DFT results

| formula | space group | case | theory | atomic volume [Å3/atom] | measured |
|---|---|---|---|---|---|
| Sc2SSe2 | P-6m2 | - | MACE-MPA-0 (machine-learned potential) | 25.5 | - |
| epsilon-tantalum mononitride | P-62m, #189 | +0.8% [0001] uniaxial strain | PBEsol | 11.3 | unstrained TaN (P-62m): volume 11.34 Å³/atom (diffraction) |
| zinc-blende indium(III) antimonide | - | -0.8% [111] uniaxial strain | RPBE | 37.7 | unstrained InSb (F-43m): volume 33.98 Å³/atom (diffraction) |
| La2ScAlO6 | I4/m | - | PBEsol | 11.9 | - |
| CdZnGe2O4 | Cm, #8 | - | rev-vdW-DF2 | 12.8 | - |
| Ba2BiNbO6 | P4/mmm, #123 | pressurized to 2 GPa | PET-OMAD-S (machine-learned potential) | 15.3 | - |
| 4H-germanium | - | +0.75% (10-10) biaxial strain | PBEsol | 23.2 | unstrained Ge (Fd-3m): volume 22.64 Å³/atom (298 K, diffraction) |
| ordered Al0.25Ga0.75Sb | P-43m, #215 | - | PBE | 30.0 | - |
| Li5CdAg6Sn4 | Fmm2, #42 | -2% [001] uniaxial strain | PBE | 18.8 | - |
| InBNSb | Cm, #8 | pressurized to 1 GPa | LDA | 17.1 | - |
| ordered Si0.5Ge0.5 | P-6m2, #187 | -1.6% [11-20] uniaxial strain | PET-OMat-S (machine-learned potential) | 21.8 | - |
| VWO5 | I4mm, #107 | - | PET-MAD-S 1.6 (machine-learned potential) | 16.5 | - |
| HfTiN2 | Pmmn | - | PBEsol | 10.4 | - |
| wurtzite gallium(III) phosphide | - | pressurized to 1.5 GPa | LDA | 19.7 | GaP (F-43m) at ambient pressure: volume 20.24 Å³/atom (diffraction) |
| La3In4Ge | I4/mcm, #140 | - | CHGNet 0.3.0 (machine-learned potential) | 28.7 | - |
| Zr3CN2 | P-3m1, #164 | - | MACE-MPA-0 (machine-learned potential) | 12.5 | - |
| L12 AuCu3 | Pm-3m, #221 | - | MS2 | 12.8 | volume 13.08 Å³/atom (diffraction) |
| NbMoS3Se | P3m1, #156 | pressurized to 6 GPa | GFN1-xTB (tight binding) | 15.9 | - |
| ordered AlP0.5As0.5 | P-4m2, #115 | - | LDA | 21.2 | - |
| Li2NbSe2 | P-4m2 | - | WC | 21.0 | - |
| MoNiCu | P3m1 | - | PBE | 13.2 | - |
| ordered Cd0.25Mg0.75F2 | C2/m, #12 | - | revPBE+D3(BJ) | 12.6 | - |
| In2BSbAs2 | Imm2, #44 | -0.75% (001) biaxial strain | PET-OMAD-S (machine-learned potential) | 24.0 | - |
| AuSbTe2O8 | P2 | - | PBEsol | 14.9 | - |
| Mo2SSe2Te | P3m1, #156 | -0.75% [0001] uniaxial strain | MACE-MPA-0+D3(BJ) (machine-learned potential) | 20.4 | - |
| Ta2Ag | I4/mcm, #140 | - | PET-OMat-S (machine-learned potential) | 18.2 | - |
| Li2PtH4 | I4/mmm, #139 | - | MACE-MPA-0+D3(BJ) (machine-learned potential) | 9.2 | - |
| AgCu2Au | P3m1, #156 | - | EAM (force field) | 14.8 | - |
| hcp ruthenium metal | P6_3/mmc, #194 | +1% (0001) biaxial strain | GFN1-xTB (tight binding) | 14.3 | unstrained Ru (P63/mmc): volume 13.55 Å³/atom (diffraction) |
| Fe3CoNi8 | P2/m, #10 | +3% (010) biaxial strain | MACE-MPA-0 (machine-learned potential) | 11.5 | - |
| Pd4GeSi3 | Pm | - | PET-OMat-S (machine-learned potential) | 15.5 | - |
| ordered Sn0.25Si0.25Ge0.5 | P-4m2, #115 | -1% [100] uniaxial strain | LDA | 23.9 | - |